| Compound | Symmetry | Case | Functional | Remark | Result | experiment |
|---|---|---|---|---|---|---|
| tetramanganese nitride | No. 221 | (111) plane strained biaxially by -2.4% | PET-OMat-S (machine-learned potential) | - | average volume per atom 10 Å³/atom | unstrained Mn4N (Pm-3m): volume 11.57 Å³/atom (diffraction) |
| germanium selenide | - | two-dimensional crystal, biaxial strain ε_∥ = +1% | r²SCAN | doubtful | ionization potential (IP) 5.9 eV | - |
| Pb2AsVO6 | No. 123 | - | PET-OMat-S (machine-learned potential) | without LO-TO splitting | highest phonon wavenumber at q = 0 (without LO–TO splitting) 493 cm-1 | - |
| Pb4SSeTe2 | No. 12 | -0.75% strain applied along the [100] axis | PET-OMat-S (machine-learned potential) | - | average volume per atom 32 Å³/atom | - |
| Ba2FeNbO6 | P4/mmm | -3% biaxial strain in the (110) plane | PBE+U | not the ground state | calculated band gap E_g 0.0 eV | - |
| GaSc2YN4 | No. 8 | - | PET-MAD-S 1.6 (machine-learned potential) | without LO-TO splitting | highest phonon wavenumber at q = 0 (without LO–TO splitting) 674 cm-1 | - |
| ZrSSe | No. 156 | - | PBE+D3(BJ) | - | B_0 39 GPa | - |
| Li4RuIrO6 | C2 | - | GGA-PBEsol | - | net magnetization 0.2 μB per atom | - |
| SnSi3Ge4 | No. 121 | +2.4% shear, axes [001] and [110] | SevenNet-0 (machine-learned potential) | without LO-TO splitting | highest phonon wavenumber at q = 0 (without LO–TO splitting) 336 cm-1 | - |
| Mo4S5SeTe2 | P3m1 | at 2 GPa | r²SCAN+D3(BJ) | - | a-axis lattice constant 3.255 Å; c 24.99 Å; ρ_calc 6.362 g/cm³; avg. NN distance r_NN 2.463 Å | - |
| MnCaSb2 | No. 139 | P = 8 GPa | r²SCAN | - | a-axis lattice constant 4.196 Å; c 20.63 Å; ρ_calc 6.192 g/cm³; avg. NN distance r_NN 2.873 Å | MnCaSb2 (SrZnSb2 type, Pnma) at ambient pressure: density 5.43 g/cm³ (single crystal, X-ray density, X-ray diffraction) |
| SnTe2O6 | No. 205 | - | GGA-PBE | - | ρ_calc 4.864 g/cm³; avg. NN distance r_NN 1.907 Å; a-axis lattice constant 8.625 Å; mean distance d_avg of the 3 nearest atoms from the Te site 1.887 Å | - |